Simulation summary

Compound, Space group, Method, ΔE_f [eV/atom], measured
rhombohedral LaOF, R-3m, GGA-PBE, -3.84, "formation enthalpy = -1211 kJ/mol, or -4.184 eV/atom (powder, 298 K, oxide melt drop solution calorimetry)"